Calculated properties

r2SCAN+SOC run on InCuSc2 (space group P4/mmm) finished: formation enthalpy = -0.43 eV per atom
r2SCAN meta-GGA run on ZrGeO4 (space group I41/a), -1.6% biaxial strain in the (100) plane (remark: without LO-TO splitting) finished: highest Γ-point phonon frequency = 811 cm-1 [experiment: unstrained ZrGeO4 (I41/a): highest zone-centre phonon = 802 cm⁻¹ (powder, Raman spectroscopy)]
DFT-LDA run on ordered Cd0.75Hg0.25S (space group R3m) finished: average volume per atom = 24.2 Å³ per atom
HSE06 hybrid DFT run on CoBaSiO6 (space group P312) (remark: not the ground state) finished: formation enthalpy = -1.69 eV per atom
r2SCAN meta-GGA run on PdRb2F2Br2 (space group Pmm2), using the Rb2PdF2Cl2 cell parameters finished: lowest optical phonon frequency at Γ (imaginary shown as negative) = 54.23 cm-1, ε∞ (isotropic average) = 2.913, direction-averaged n(0) = 1.707
DFT-LDA run on gamma-TiCu (space group P4/nmm) finished: electronic density of states near the Fermi level (within about 0.2 eV) = 0.575 states/eV per atom, mean Fermi speed = 4.166 10⁵ m/s
HSE06 hybrid DFT run on AlCuAg2 (space group P2/m) (remark: without LO-TO splitting) finished: highest Γ-point phonon frequency = 256 cm-1
r2SCAN meta-GGA run on L10 PtV finished: electronic density of states near the Fermi level (within about 0.4 eV) = 0.750 states/eV per atom
DFT (PBEsol) run on CuPdRb2F6 (space group Fm-3m) (remark: doubtful: the cells may be in different spin or electronic states, so their differences needn't come from the stated change) finished: electronic density of states near the Fermi level (within about 0.2 eV) = 0.265 states/eV per atom
r2SCANh run on Nb2FePtSn2 (space group I-42d), +1.5% biaxial strain in the (100) plane finished: calculated direct band gap = 1.341 eV, total energy per atom referenced to zero strain = 7.922 meV per atom, average of the two in-plane principal stresses (tension taken as positive) = 4.454 GPa
r2SCAN meta-GGA run on ordered Hf0.25Ti0.75N (space group Pm-3m) finished: average volume per atom = 10.1 Å³ per atom
rSCAN run on Ag5ScSi (space group P4/mmm) (remark: doubtful: it includes the strain energy of another functional's geometry) finished: formation enthalpy = 0.07 eV per atom
DFT (PBEsol) run on TeS3 (space group R-3c) finished: electronic density of states near the Fermi level (within about 0.2 eV) = 0.490 states/eV per atom
SevenNet-l3i5+D3(BJ) (machine-learned potential) run on Zn2SiO4 (zinc orthosilicate) (space group Imma) finished: lowest optical phonon frequency at Γ (imaginary shown as negative) = 93.78 cm-1
vdW-DF3-opt2 run on MgRu2B2 (space group P4/mbm) finished: electronic density of states near the Fermi level (within about 0.2 eV) = 0.410 states/eV per atom
PBE0-1/3 run on K2NaBi (space group F-43m), on the lattice of K2NaSb finished: calculated E_gap = 1.79 eV
HSE06 hybrid DFT run on Zr4B2SnGe (space group P-6m2) finished: formation enthalpy = -0.70 eV per atom
HSE06 hybrid DFT run on RbCuO2 (space group Cmcm), on the lattice of CsCuO2 finished: calculated direct band gap = 3.343 eV
PET-OMAD-S (machine-learned potential) run on Cd4BeS5 (space group I-4m2) finished: formation enthalpy = -0.67 eV per atom
PBEsol+D3(BJ) run on Au2CaSrAs2 (space group Imm2) (remark: doubtful: it includes the strain energy of another functional's geometry) finished: formation enthalpy = -0.92 eV per atom
HISS run on ZrGa2Al3 (space group P-4m2) finished: average volume per atom = 18.0 Å³ per atom
HSE06 hybrid DFT run on W3TiCN3 (space group P-6m2) finished: electronic density of states near the Fermi level (within about 0.2 eV) = 0.200 states/eV per atom
MS-B86bl run on ordered Al0.5In0.5N (space group Pmn21) finished: average volume per atom = 13.0 Å³ per atom
r2SCAN meta-GGA run on PbO (lead monoxide) (space group Fm-3m) finished: density = 10.44 g/cm^3, mean NN distance = 2.608 angstrom, a = 5.217 angstrom, average Pb-site bond length (6 nearest neighbors) = 2.608 angstrom [experiment: PbO (red, tetragonal (litharge), P4/nmm): density = 9.35 g/cm³ (303 K, X-ray)]